DFT results

We ran rev-vdW-DF2 on a free-standing 2D crystal of rhombohedral carbon (C) (space group R-3m) (1 monolayer) and found that its electron work function is 4.4 eV. In the lab, C (graphene monolayer, P63/mmc) shows a work function of 4.4 eV (monolayer, UPS).
We ran PBE0 on orthorhombic MgCoO<sub>2</sub> (space group Pmn2<sub>1</sub>) (remark: not the ground state) and found that its net magnetic moment μ is 0.8 μB per atom.